Simulation summary

Task: estimate the DFT (r2SCAN) result for In substituting for Si (site 2 of 4) in GeSi2C2Sn (P3m1) (1 in 12).
Answer: average DOS within approximately ±0.4 eV of the Fermi level 0.113 states/eV per atom

Task: estimate the PW91 result for neutral Ni on the As site (NiAs) in niccolite (NiAs) (32 atoms per supercell).
Answer: average DOS within approximately ±0.4 eV of the Fermi level 0.629 states/eV per atom

Q: What does DFT-PBE give for Hf at the Ti position (HfTi) (14-fold site) in Ga$_4$Ti$_5$ (P6$_3$/mcm) (with 10% hafnium)?
A: The average DOS within approximately ±0.4 eV of the Fermi level is 1.021 states/eV per atom.

Task: estimate the revTPSS result for a neutral N interstitial (N$_{\mathrm{i}}$) in fcc Ti (27 atoms per supercell).
Answer: average DOS within approximately ±0.4 eV of the Fermi level 1.527 states/eV per atom

Task: estimate the vdW-DF-cx result for Ni$_3$Pt$_3$Fe$_2$ (P4mm).
Answer: average DOS within approximately ±0.4 eV of the Fermi level 1.026 states/eV per atom, spin polarization near E$_F$ -49.36 % and maximum local spin moment 3.073 μB

Experiment gives FeBr2 (P-3m1) an ordered moment of 4.4 μB (CdI2-type, for Fe).
Task: estimate the DFT (LDA) result for CdI2-type FeBr2 (P-3m1).
Answer: average DOS within approximately ±0.4 eV of the Fermi level 0.944 states/eV per atom, spin polarization near E$_F$ -97.94 % and maximum local spin moment 3.340 μB

Q: What does revPBE+D3(BJ) give for Ge substituting for P (next to 1 B) in AlBP2 (C2/m) (6.25% Ge)?
A: The average DOS within approximately ±0.4 eV of the Fermi level is 0.114 states/eV per atom.

Task: estimate the optB88-vdW result for Ti$_5$CP$_4$ (C2/m).
Answer: average DOS within approximately ±0.4 eV of the Fermi level 0.569 states/eV per atom